Computed values

Q: What does r²SCAN give for HfSnS4 (P21/m)?
A: The hole eff. mass (directional harmonic avg.) is 1.030 m_e.

Q: What does PBEsol give for CdZn₆O₇ (Imm2) (under biaxial strain of +2.4% in the (010) plane) (remark: doubtful: the gap is so narrow that the bands may be inverted)?
A: The hole eff. mass (directional harmonic avg.) is 0.181 m_e.

Q: What does LDA give for 3C-SiC (F-43m) (-2.4% uniaxial strain along [001])?
A: The hole eff. mass (directional harmonic avg.) is 0.522 m_e.
When unstrained SiC (3C, F-43m) is measured, the hole mass is 0.45 m_e.

Q: What does PBE+D3(BJ) give for CdCl2-type nickelous chloride (-3% equibiaxial strain in (0001), other strain components zero)?
A: The hole eff. mass (directional harmonic avg.) is 1.150 m_e, the maximum local spin moment is 1.429 Bohr magnetons, the strain energy per atom is 15.82 meV/atom and the average in-plane stress (σ_xx + σ_yy)/2 (tensile > 0) is -4.282 GPa.
In experiments on unstrained NiCl2 (R-3m), the ordered moment is 2.11 μB (for Ni).

Task: estimate the PBE result for rhombohedral tetraaluminium tricarbide (R3̄m).
Answer: hole eff. mass (directional harmonic avg.) 0.723 m_e

Q: What does rSCAN give for carobbiite (potassium fluoride) (at 5 GPa) (remark: doubtful)?
A: The hole eff. mass (directional harmonic avg.) is 2.526 m_e.

Task: estimate the r²SCAN result for K₄CdP₂ (R3̄m) (+0.8% strain applied along the [112̄0] axis) (remark: doubtful).
Answer: hole eff. mass (directional harmonic avg.) 2.345 m_e

Q: What does PBE+D3(BJ) give for Zn₃SSeTe (P3m1) (under biaxial strain of +1.5% in the (0001) plane)?
A: The hole eff. mass (directional harmonic avg.) is 0.234 m_e, the strain energy per atom is 3.810 meV/atom and the average in-plane stress (σ_xx + σ_yy)/2 (tensile > 0) is 1.740 GPa.

Task: estimate the r²SCAN result for KLuTi₂O₆ (Amm2).
Answer: hole eff. mass (directional harmonic avg.) 1.458 m_e

Task: estimate the vdW-DF-cx result for SnWO₅ (I4mm) (remark: doubtful).
Answer: hole eff. mass (directional harmonic avg.) 1.581 m_e

Task: estimate the PBE result for lithium cobalt(II) phosphate (LiCoPO₄) (Pnma) (remark: doubtful).
Answer: hole eff. mass (directional harmonic avg.) 6.942 m_e

Q: What does optB88-vdW give for ordered HfSe₁.₇₅Te₀.₂₅ (Cm)?
A: The hole eff. mass (directional harmonic avg.) is 0.250 m_e.

Q: What does LDA give for HfSn2SiO8 (Cmm2) (-2.25% uniaxial strain along [010])?
A: The hole eff. mass (directional harmonic avg.) is 1.663 m_e.

Task: estimate the SCAN result for Mg₂ZnO₃ (P3̄m1) (under biaxial strain of +0.5% in the (112̄0) plane).
Answer: hole eff. mass (directional harmonic avg.) 1.114 m_e

Task: estimate the PBEsol result for ordered Ga₀.₈Al₀.₂P (I4̄).
Answer: hole eff. mass (directional harmonic avg.) 0.236 m_e

Q: What does r2SCAN+rVV10 give for YSc2InN4 (I4/mmm) (+2.25% shear strain between [110] and [001]) (remark: doubtful)?
A: The hole eff. mass (directional harmonic avg.) is 0.531 m_e.

Q: What does PBEsol give for Al2InGa3As6 (P31m)?
A: The hole eff. mass (directional harmonic avg.) is 0.112 m_e.

Q: What does PBEsol give for LiCuFBr (P3m1) (remark: doubtful: the gap is so narrow that the bands may be inverted)?
A: The hole eff. mass (directional harmonic avg.) is 1.693 m_e.

Q: What does WC give for Ba₃ZrTi₂O₉ (Amm2) (+3% equibiaxial strain in (100), other strain components zero)?
A: The hole eff. mass (directional harmonic avg.) is 1.473 m_e.

Q: What does PBEsol give for cubic gallium mononitride?
A: The hole eff. mass (directional harmonic avg.) is 0.352 m_e.
Experimentally, GaN (wurtzite, P63mc) has a hole mass of 0.8 m_e (approximate).

Task: estimate the PBEsol result for Zr₆HfGeO₁₆ (C2).
Answer: hole eff. mass (directional harmonic avg.) 2.132 m_e

Task: estimate the PBE result for PbAgOF (P4/nmm) (remark: doubtful).
Answer: hole eff. mass (directional harmonic avg.) 1.407 m_e

Q: What does PBE give for ordered Ge₁.₅Si₁.₅N₄ (C2) (+2% equibiaxial strain in (010), other strain components zero) (remark: doubtful)?
A: The hole eff. mass (directional harmonic avg.) is 1.408 m_e and the strain energy per atom is 12.19 meV/atom.

Task: estimate the r²SCAN result for Al4SbAs3 (P-43m).
Answer: hole eff. mass (directional harmonic avg.) 0.238 m_e, G_VRH 41.21 GPa, Young's modulus (Voigt–Reuss–Hill average) 103.3 GPa, C11 107.9 GPa and C12 51.01 GPa